cubic perovskite KZnF3 (Pm-3m): calculated and measured properties

Lattice constant a: expt.: 4.06 Å (perovskite, cubic perovskite cell); 4.056 Å; 4.055 Å | calculated: PBE 4.128 Å
Shear modulus: expt.: 39.2 GPa (perovskite, 295 K, Hill average of measured single-crystal constants, ultrasonic pulse) | calculated: PBE 33 GPa
Highest zone-center phonon (calculated without LO-TO splitting): expt.: 408.1 cm⁻¹ (single crystal, infrared reflectivity at room temperature); 440 cm⁻¹ (cubic perovskite, highest of three infrared-active f1u modes, infrared absorption) | calculated: PBE 376 cm⁻¹; PBEsol+D3(BJ) 443 cm⁻¹; r²SCAN 425.4 cm⁻¹
Bulk modulus: expt.: 79.97 GPa (perovskite, 295 K, adiabatic, ultrasonic pulse); 80 GPa (adiabatic) | calculated: PBE 70 GPa
Density: expt.: 4.02 g/cm³ (perovskite) | calculated: PBE 3.801 g/cm³
Static dielectric constant: expt.: 8.85; 8.6 (single crystal, infrared reflectivity at room temperature) | calculated: PBEsol+D3(BJ) 9.083; PBE 10.12; r²SCAN 8.34
Electronic dielectric constant: expt.: 2.17 (single crystal, infrared reflectivity at room temperature); 2.34 (cubic perovskite) | calculated: LDA 2.419; r²SCAN 2.271; AM05 2.363; PBE+D2 2.357; PBEsol+D3(BJ) 2.415; PBE 2.352
Volume: expt.: 13.29 Å³/atom (diffraction) | calculated: r2SCAN+D3(BJ) 13.1 Å³/atom; PET-MAD-S 1.6 (machine-learned potential) 13.22 Å³/atom; PBEsol+D3(BJ) 13.02 Å³/atom; r2SCAN+D4 13.21 Å³/atom; RPBE 14.93 Å³/atom; SevenNet-l3i5 (machine-learned potential) 14.06 Å³/atom; r²SCAN 13.25 Å³/atom; PBE 14.11 Å³/atom; vdW-DF-C09 13.39 Å³/atom; PET-OMat-S (machine-learned potential) 14.09 Å³/atom; SCAN 13.1 Å³/atom; PBEsol 13.23 Å³/atom